With DFT (PBEsol), we obtain for Be5 Cu15 Mg13 [P3m1] a volume of 14 Å³/atom.
Calculations on post-perovskite Fe2O3 [Cmcm] with HSE06 hybrid DFT yield a volume of 9 Å³/atom. Measurements on Fe2O3 (R-3c) find a volume of 10.04 Å³/atom (diffraction).